Calculated properties

monoclinic Al1 O4 W1 (C2/m, monoclinic), bismuth substituting for aluminum, sublattice concentration 1/8
functional: HSE06
calculated width of the largest electronic gap close to E$_F$: 1.643 eV
calculated energy separation between the highest filled and lowest empty states: 1.643 eV

LiZn$_2$GaO$_4$ (#121)
functional: GW (G0W0 from r2SCAN)
calculated width of the largest electronic gap close to E$_F$: 3.885 eV
calculated energy separation between the highest filled and lowest empty states: 3.885 eV

Ge$_8$S$_3$SeTe$_4$ (#1), point defect F$_\text{i}^{0}$, 32-atom supercell
functional: HSE06
calculated width of the largest electronic gap close to E$_F$: 0.798 eV
calculated energy separation between the highest filled and lowest empty states: 0.000 eV

CdZn$_2$Te$_3$ (#20)
functional: GW (G0W0 from PBEsol)
calculated width of the largest electronic gap close to E$_F$: 1.785 eV
calculated energy separation between the highest filled and lowest empty states: 1.785 eV

reidite (zirconium orthosilicate)
functional: r2SCAN+D3(BJ)
calculated width of the largest electronic gap close to E$_F$: 4.780 eV
calculated energy separation between the highest filled and lowest empty states: 4.780 eV
experiment: ZrSiO4 (phase not stated): band gap 6.5 eV

CdZnSe$_2$ (#122)
functional: HSE06
calculated width of the largest electronic gap close to E$_F$: 1.853 eV
calculated energy separation between the highest filled and lowest empty states: 1.853 eV
experiment: CdZnSe2 (alloy, F-43m): band gap 2.1 eV (experimental value quoted from Adachi's 2009 compilation)

Sr$_4$FeSbO$_8$ (#65), point defect As$_\text{O}$ (next to 1 Fe), 1-in-16 replacement
functional: SCAN+rVV10
remark: not the ground state
calculated width of the largest electronic gap close to E$_F$: 0.742 eV
calculated energy separation between the highest filled and lowest empty states: 0.742 eV

Ga2MnWO8 (Cmmm, #65), substitutional tin impurity at the gallium site (Sn_Ga), 1-in-8 replacement
functional: HISS
calculated width of the largest electronic gap close to E$_F$: 1.956 eV
calculated energy separation between the highest filled and lowest empty states: 0.000 eV
total spin moment per cell: 13 μ_B
maximum local spin moment: 2.966 μ_B